formula	symmetry	observed	functional	V/N [Å^3/atom]
Ga2SiO5	Pnma, #62	-	r2SCAN	11.2
Rb2CaBr2F2	I4/mmm	-	r2SCAN+rVV10	25.4
NaNb4In	P4/nmm	-	r2SCAN+rVV10	20.8
Zr2HSe	P4/nmm, #129	-	r2SCAN+rVV10	16.5
Hf3BN2	Immm, #71	-	r2SCAN	12.3
Sc3SeS	P4/nmm, #129	-	r2SCAN+D4	20.5
AgF	P63/mmc, #194	AgF (Fm-3m): volume = 14.89 Å³/atom (diffraction)	r2SCAN	17.8
Pt4BaSb6	R-3, #148	-	r2SCAN+rVV10	24.6
Al6Be2Ru3Sc	P6/mmm, #191	-	PBEsol	13.8
Ni3Ce4N7	Immm, #71	-	r2SCAN+rVV10	12.4
SnK3BS5	P21/m, #11	-	r2SCAN+rVV10	27.3
SrMgBe4N4	P4cc	-	HSE06	12.0
Ga2PbO4	Ama2, #40	volume = 15.07 Å³/atom (diffraction)	r2SCAN	15.2
Fe3Mn2As4	P42/m, #84	-	r2SCAN	15.7
MnNiF8	C2/m, #12	-	r2SCAN+rVV10	11.2
Rh2Ni4FeMn	I4/mmm, #139	-	r2SCAN	12.0
Au2TbNa2Te4	C2/m, #12	-	r2SCAN	29.7
Ti3KSb4Te	P6/mmm, #191	-	r2SCAN+rVV10	27.6
Al4Eu	I4/mmm, #139	-	r2SCAN	21.0
ThCu2RaS4	C2/m, #12	-	r2SCAN	24.5
Cr3Ta3N	Fd-3m, #227	-	r2SCAN	13.2
Sn7PbSr8NaK7HCl38F	P1, #1	-	r2SCAN+rVV10	26.2
Hf4Ta2TlB8Bi	C2/c, #15	-	r2SCAN	14.5
Li2SiN2	I-42d, #122	-	r2SCAN	9.2
Ir8Rh3Ti	P-3m1, #164	-	r2SCAN	14.1
VW12Pb	I4/mmm	-	r2SCAN	16.6
Na7GdBe8AlO32As7	C2, #5	-	r2SCAN	12.2
CsTlF3	Fm-3m	-	r2SCAN+rVV10	21.4
Co7AsP3	I4/mmm, #139	-	r2SCAN	12.2
I-Cu2WS4	I-42m	-	r2SCANh	22.4
RbSr3AsI4	P21/m	-	r2SCAN	44.1
AlRh2Re2Ti2Si2	I4/mmm, #139	-	r2SCAN	13.9